First-principles data

PtZrTiS6, two-dimensional crystal, +3% biaxial strain in its plane / r2SCAN / electron affinity: 5.37 eV
TiSi2O6 (C222, No. 21), P2 order with 33% unlike pairs / PBE / volume: 16.0 Å³/atom
GeC (R-3m) / LDA (remark: without LO-TO splitting) / top optical phonon: 971 cm-1
ZrWS4 (P2/m, No. 10) / rev-vdW-DF2 / density of states within about 0.2 eV of the Fermi level: 0.536 states/eV per atom
SnGeO4 (Cmmm), +1.2% uniaxial strain along [010] / PBE+D3 / calculated smallest direct gap: 0.361 eV
Sn2PbSi (R3m, No. 160), -2% uniaxial strain along [0001] / r2SCAN+D3(BJ) / density of states within about 0.2 eV of the Fermi level: 0.086 states/eV per atom
Hf2TiMoO8 (Cm) / PBEsol / density: 6.514 g/cm³ / mean distance to the nearest neighbour: 1.926 Å / lattice constant a: 12.75 Å / lattice constant b: 3.885 Å / lattice constant c: 6.790 Å / β of the conventional cell: 107.7 °
GaAl2N3 (P3m1, No. 156), +3% uniaxial strain along [0001] / PBEsol / calculated smallest direct gap: 2.658 eV; vs lab value: GaAl2N3 (alloy, P63mc): band gap 4.87 eV (film, optical transmittance and reflectance)
GaAl2P2As (Imm2), +4.5% shear strain between [001] and [100] / PBE (remark: without LO-TO splitting) / top optical phonon: 429 cm-1
ordered In0.5GaAl0.5O3 (R3, No. 146), +0.5% biaxial strain in the (0001) plane / PW91 / hole mass (harmonic mean over directions): 1.727 m_e
ordered Zn2Sn0.5Si0.5O4 (F-43m, No. 216) / HSE06@PBE / calculated smallest direct gap: 3.306 eV
cubic zinc sulfide, -1% uniaxial strain along [111] / PW91 / volume: 20.4 Å³/atom; vs lab value: unstrained ZnS (F-43m): volume 19.09 Å³/atom (diffraction)
ordered GaTe0.25Se0.25S0.5, two-dimensional crystal / PBEsol+D3(BJ) / hole mass (harmonic mean over directions): 0.220 m_e
Li7Mg (P-6m2, No. 187) / MACE-MPA-0 (machine-learned potential) (remark: without LO-TO splitting) / top optical phonon: 321 cm-1
SnO2 (tin dioxide) (C2/c, No. 15) / rigid-ion Morse (force field) / volume: 16.8 Å³/atom; vs lab value: SnO2 (P42/mnm): volume 11.92 Å³/atom (diffraction)
WS3 (tungsten trisulfide) (P4/ncc, No. 130) / revTPSS / hole mass (harmonic mean over directions): 0.953 m_e
ordered Sn0.5Ge0.125Si0.375 (R3m, No. 160), +0.5% biaxial strain in the (0001) plane / PBEsol / volume: 27.4 Å³/atom
Ti2Nb2Co5Ni (P4/mmm, No. 123) / PBE / energy of formation: -0.18 eV/atom
Li6InAuS4 (R-3, No. 148) / PBE (remark: doubtful) / hole mass (harmonic mean over directions): 0.906 m_e
MgSc2ZrO6 (P21/c, No. 14) / PBEsol / hole mass (harmonic mean over directions): 0.996 m_e
SrCdF4 (R-3m, No. 166) / PET-MAD-S 1.6 (machine-learned potential) / bulk modulus: 91 GPa
CoVSe4 (Cmmm, No. 65), at 2.5 GPa / LDA / lattice constant a: 7.782 Å / lattice constant b: 7.946 Å / lattice constant c: 3.438 Å / density: 6.651 g/cm³ / mean distance to the nearest neighbour: 2.314 Å / shortest distance from Se to its first shell of neighbours: 2.293 Å
HfTaPd2Si4 (Pm), +2% biaxial strain in the (100) plane, other dimensions held / r2SCAN / mean distance to the nearest neighbour: 2.521 Å / shortest distance from Pd to its first shell of neighbours: 2.493 Å / longest distance from Pd to its first shell of neighbours: 2.978 Å
3C-silicon carbide (F-43m, No. 216) / PBEsol / volume: 10.4 Å³/atom; vs lab value: volume 10.35 Å³/atom (diffraction)
Mo (Fm-3m) / optB88-vdW / density of states within about 0.2 eV of the Fermi level: 1.195 states/eV per atom / mean Fermi velocity: 5.779 10⁵ m/s
La3Si2N3O4 (I-4m2, No. 119) / r2SCAN / hole mass (harmonic mean over directions): 1.061 m_e
ordered Mg2Sn0.5Ge0.5 (P4/mmm, No. 123) / r2SCAN / lowest optical phonon at the zone centre (negative if imaginary): 95.85 cm⁻¹
ordered Mg0.5Zn0.5O (R-3m, No. 166), R-3m order with 12% unlike pairs / PBE / energy of formation: -2.01 eV/atom
wurtzite CdSe (P63mc) / PBEsol / lowest optical phonon at the zone centre (negative if imaginary): 29.81 cm⁻¹
wurtzite InN (P63mc) / HSE06 / calculated smallest direct gap: 0.537 eV; vs lab value: band gap 0.7 eV (photoluminescence)
RuNiGaAl (P4mm), -3% biaxial strain in the (001) plane, other dimensions held / PBE / density of states within about 0.2 eV of the Fermi level: 0.339 states/eV per atom / mean Fermi velocity: 5.467 10⁵ m/s
CrFeB4 (P-6m2, No. 187) / PET-OMat-S (machine-learned potential) / volume: 7.9 Å³/atom